Computed values

tetragonal Ni-Sn compound NiSn$_2$ in I4/mcm by DFT-PBEsol => volume 18 A^3/atom
monoclinic radium nitride (RaN$_2$) in C2/c, +1.5% equibiaxial strain in (010), other strain components zero by DFT-r2SCAN => electronic density of states near the Fermi level (within about 0.2 eV) 0.599 states/eV per atom, strain energy 2.628 meV per atom, direction-averaged in-plane stress σ$_{ip}$ (positive for tension) 1.625 GPa
trigonal Mg-Pd-Ga compound Mg$_3$Pd$_4$Ga$_2$ in P$\bar{3}$m1 by SOGGA => volume 15 A^3/atom
In4Ga2P5As in P3m1, +4.5% uniaxial strain along [1-100], other dimensions held by DFT-PBEsol => calculated band gap 0.0 eV
monoclinic scandium gallium aluminum nitride (ScGa$_3$Al$_3$N$_7$) in Cm, -1.5% [010] uniaxial strain by DFT-PBEsol => electron effective mass 0.28 m_0
Ba4BiO6 in R-3c, +2.4% biaxial strain in the (10-10) plane, other dimensions held by MACE-MPA-0 (machine-learned potential) => strain energy 11.04 meV per atom, direction-averaged in-plane stress σ$_{ip}$ (positive for tension) 3.499 GPa
TaW2 in P63/mmc by MACE-MPA-0 (machine-learned potential) => formation energy 0.1 eV/atom
δ-GaSe in P6$_3$mc by GAM => hole eff. mass (directional harmonic avg.) 0.280 m_0; vs measured: GaSe (P63mc): hole mass = 2.16 m_e (film, 1 layer, in the basal plane, room-temperature ARPES)
Te3Se4 in C2/m, at 1.5 GPa by HSE06+D3(BJ) (remark: doubtful) => calculated band gap 0.2 eV
melilite-type Sr$_2$MnGe$_2$OS$_6$, ferromagnetic (100) sheets with alternating magnetization by DFT-PBEsol => maximum local spin moment 4.046 μ_B, energy relative to the FM-initialized state -33.82 meV per Mn atom
Mg2SiTe4 in I-42m by DFT-PBEsol => lowest q = 0 optical phonon frequency ν$_{opt}$ (minus sign if imaginary) 42.69 cm⁻¹, direction-averaged optical dielectric constant 6.781, zero-frequency electronic refractive index (directional average) 2.604
orthorhombic Mn-Co-Zn compound MnCo$_2$Zn$_3$ in Cmmm, (001)-plane biaxial strain: +1% by MACE-MPA-0 (machine-learned potential) => volume 13 A^3/atom
6H-SiC in P63mc, +3.6% shear strain between [11-20] and [1-100] by GLLB-SC => hole eff. mass (directional harmonic avg.) 0.663 m_0; vs measured: unstrained SiC (6H, P63mc): hole mass = 1 m_e (single overall value)
monoclinic magnesium gallium hafnium nitride (MgGa$_2$HfN$_4$) in P2/m by LAK => electron effective mass 0.48 m_0
monoclinic magnesium vanadium oxide (MgV$_5$O$_{12}$) in C2, -1% [100] uniaxial strain by DFT-PBEsol => net magnetization 0.2 μB per atom
trigonal Y$_9$Al$_3$SO$_2$ in P$\bar{3}$m1 by DFT-PBEsol => electronic density of states near the Fermi level (within about 0.4 eV) 0.593 states/eV per atom
monoclinic ZnGe$_2$O$_5$ in C2/c by DFT-r2SCAN => volume 11 A^3/atom
InGa3N4 in R3m by DFT-PBEsol => Voigt–Reuss–Hill shear modulus 85.10 GPa, Young's modulus E in the Hill approximation 218.6 GPa, elastic tensor component C$_{11}$ 301.9 GPa, elastic tensor component C$_{12}$ 105.3 GPa, elastic tensor component C$_{13}$ 87.09 GPa
Mg2ZnO3 in I4/mmm by DFT-PBEsol => hole eff. mass (directional harmonic avg.) 0.833 m_0
V6MnCo in Cmmm, at 10 GPa by DFT-PBEsol => volume 12 A^3/atom
NbZr3Se5Te3 in P3m1, on the lattice of NbMo3Se5Te3 by HSE06+D3(BJ) => calculated band gap 0.0 eV
orthorhombic lead tin magnesium telluride (PbSnMgTe$_3$) in Imm2, (100)-plane biaxial strain: +3% by DFT-r2SCAN => volume 33 A^3/atom
cubic Li-Hf-Rh-Pb compound LiHfRhPb in F$\bar{4}$3m by DFT-r2SCAN (remark: doubtful) => electron effective mass 2.05 m_0
orthorhombic molybdenum sulfide (MoS$_3$) in Pnma by DFT-HSE06 => calculated lowest direct bandgap 1.905 eV